DFT results

Compound & Space group & Case & Theory & Remark & Result & experimental value \\
\hline
InLa5Se4 & I4/m & - & GGA-PBEsol & - & bulk modulus 68 GPa & - \\
LaO9P3 & C2221 & - & G0W0 from r2SCAN & - & calculated band gap by G0W0 9.13 eV & - \\
O6TiZr2(211) slab & Pbcn & - & r²SCAN & - & surface energy 1.3 J/m2 & - \\
CdCu2GeS2Te2(100) slab & C2 & - & r²SCAN & may be polar & surface energy 0.8 J/m2 & - \\
Mg3O6Te & R-3 & start: r²SCAN & G0W0 from r2SCAN & - & least direct gap by G0W0 from r2SCAN 6.73 eV; excess of the least direct gap over the band gap by G0W0 from r2SCAN 0.25 eV & - \\
Hf3ZrN3 & I-43m & neutral N vacancy, N-rich & r²SCAN & - & formation energy 3.7 eV & - \\
Ag2Se3Si & Cmc21 & - & r2SCAN+rVV10 & - & shear modulus 12 GPa; Young's modulus 34 GPa & - \\
Y2HgTe & Cmcm & - & r2SCAN+rVV10 & - & formation energy -1.1 eV/atom & - \\
SnGe2O6 & C2/c & Hf on Sn's site & the study of a defect in DD-RSH-CAM (with r2SCAN's lattice and size correction) & - & defect's donor level by DD-RSH-CAM, below the conduction-band bottom 4.88 eV; defect's deepest level by DD-RSH-CAM, from the nearer band edge 1.77 eV & - \\
FePd6In & P4/mmm & - & r²SCAN & - & formation energy -0.3 eV/atom & - \\
LaAs5 & P21/m & - & r²SCAN & - & density 5.82 g/cm³; energy above competing phases 26 meV/atom; cohesive energy 3.63 eV/atom & - \\
Se2Ta5 & I4/mmm & - & r2SCAN+D4 & - & formation energy -0.5 eV/atom & - \\
AsCuHfSi & P4/nmm & - & r²SCAN & +1.44 eV on another face & adsorption energy of H less that of Cl by r2SCAN 0.93 eV & - \\
Cd2P4SiSn & I-4 & silver-on-cadmium substitution (Ag_Cd) & the study of a defect (r2SCAN, against HSE06's band edges) & - & defect's formation energy in mid-gap, under the growth that favours it 0.47 eV & - \\
CsWN2 & Fd-3m & - & r²SCAN & - & density 6.91 g/cm³; energy above competing phases 31 meV/atom; cohesive energy 5.16 eV/atom; states at Fermi level 0.37 per eV per atom & - \\
Pt3Ag2 & R-3m & - & r²SCAN & - & bulk modulus 189 GPa & - \\
Al2Te3 & Cc & - & HSE & - & calculated least direct gap 2.24 eV; calculated band gap with spin-orbit coupling 1.93 eV & Al2Te3 (phase not stated): band gap = 2.5 eV; Al2Te3 (wurtzite, P63mc): optical gap = 2.2 eV (300 K) \\
orthorhombic MgN2Si & - & - & HISS & - & calculated band gap by HISS 6.49 eV; calculated excess of the least direct gap over the band gap by HISS 0.46 eV & band gap = 5.6 eV (wurtzite-type superstructure, orthorhombic, powder, X-ray absorption and emission spectroscopy) \\
MgHgO2 & R-3m & - & r2SCAN+rVV10 & - & shear modulus 27 GPa; Young's modulus 75 GPa & - \\
antiperovskite CCo3Sn & - & - & r²SCAN & - & magnetic moment 0.6 μB/atom & - \\
alpha′-CoFe(110) slab & - & - & PET-MAD, on structures that it relaxed and DFT didn't & on (110), with the saddle 0.95 eV below the gas & barrier to splitting gaseous N2 by a learned potential, which relaxed the structures 0.00 eV & - \\
SSb & Pbcn & - & r2SCAN+D4 & - & shear modulus 16 GPa; Young's modulus 38 GPa & - \\
ScTiSn & I4/mmm & - & r²SCAN & - & largest atomic moment 1.07 μB; magnetisation 0.31 T; size of the spin polarisation at Fermi level 51 %; lead of parallel spins over the best other order 31 meV per magnetic atom & - \\
PtSnTb & P-62m & - & r²SCAN & - & formation energy -1.2 eV/atom & - \\
CaBi2Te4 & R-3m & - & r2SCAN+rVV10 & - & shear modulus 19 GPa; Young's modulus 47 GPa & - \\
PaRh2Y(001) slab & P21/m & - & RPA, on RPBE's structures & - & adsorption energy of CO in the RPA -2.00 eV & - \\
CaPd3 & Pm-3m & neutral vacancy on the palladium sublattice (V_Pd) & r2SCAN with the RPA's correction & - & energy of a vacancy of Pd with the RPA's correction 1.12 eV & - \\
BaSrRuO4 & I4mm & (001) surface & RPBE & - & adsorption energy of H by RPBE -0.537 eV & - \\
HfTa2Te6 & C2/m & - & r2SCAN+rVV10 & the magnetic order is undecided & largest atomic moment 0.19 μB; magnetisation 0.03 T; size of the spin polarisation at Fermi level 2 %; lead of parallel spins over the best other order 0.0 meV per magnetic atom & - \\
Ca2MnO4 & I41/acd & - & r²SCAN & - & elongation of the equilibrium shape 1; flatness of the equilibrium shape 1.21; share of the equilibrium shape on its main form of face 39 %; mean surface energy of the equilibrium shape 1.073 J/m²; formation energy of a 5 nm particle -2.712 eV per atom; sphericity of the equilibrium shape 0.86 & - \\
Sc4NiRh3 & P4/mmm & (104) surface & the study of adsorption in HSE06 (starting from r2SCAN's structures) & - & adsorption energy of O by HSE06 -2.29 eV; adsorption energy of N by HSE06 -2.21 eV; adsorption energy of N less that of O by HSE06 0.078 eV & - \\
Bi2Ca2Se5 & Pnma & - & a learned potential, on slabs that it relaxed and DFT didn't & - & mean surface energy of the equilibrium shape, from slabs that a learned potential relaxed and DFT didn't 0.41 J/m²; share of the equilibrium shape on its main form of face, from slabs that a learned potential relaxed and DFT didn't 52 %; flatness of the equilibrium shape, from slabs that a learned potential relaxed and DFT didn't 1.21; elongation of the equilibrium shape, from slabs that a learned potential relaxed and DFT didn't 1.017; sphericity of the equilibrium shape, from slabs that a learned potential relaxed and DFT didn't 0.85 & - \\